According to HSE, HfN6Ti2Zr3 (space group P-3m1, #164) has a volume of 11.0 Å³/atom.
At the PET-MAD-S 1.6 (machine-learned potential) level, RbNaCdSnCl6 (space group R3) shows a volume of 28.9 Å³/atom.
Measurements on SeTi2 (Pnnm) find a volume of 16.46 Å³/atom (diffraction). According to optB88-vdW, SeTi2 (space group P63/mmc, #194) has a volume of 17.8 Å³/atom.
According to LDA, CsNbRb2Se3Te (space group Cm, #8) has a volume of 35.4 Å³/atom.
According to HSE, Co2GaSc3 (space group P4/mmm, #123) has a volume of 17.3 Å³/atom.
At the r²SCAN level, YRh3B2 (space group P6/mmm) shows a volume of 13.1 Å³/atom.
At the r2SCAN+D3(BJ) level, F6NO2Pt (space group Cmmm, #65) (at 1 GPa) shows a volume of 12.2 Å³/atom.
According to GGA-PBEsol, ordered AlAs0.5P0.5 (space group P-4m2, #115) has a volume of 21.6 Å³/atom.
According to HSE, B8 BaO (-1% (11-20) biaxial strain) has a volume of 20.2 Å³/atom.
According to GGA-PBEsol, Co6CrMo2Zn3 (space group Cmmm, #65) has a volume of 11.6 Å³/atom.
According to rVV10, SSeW (space group P-6m2, #187) has a volume of 19.9 Å³/atom.
At the MACE-MPA-0+D3(BJ) (machine-learned potential) level, Bi2O6S (space group C2/c, #15) shows a volume of 12.9 Å³/atom.
At the ωB97X level, KOSbSr2 (space group P4/mmm, #123) shows a volume of 27.3 Å³/atom.
In the lab, CsInTe2 (C2/c) shows a volume of 42.56 Å³/atom (293 K, diffraction). At the r²SCAN level, CsInTe2 (space group C2) shows a volume of 52.4 Å³/atom.
At the PET-OMat-S (machine-learned potential) level, HfPdTe4 (space group P-3m1, #164) shows a volume of 29.0 Å³/atom.
At the PET-OMat-S (machine-learned potential) level, In4NP2Sb (space group P3m1, #156) shows a volume of 25.8 Å³/atom.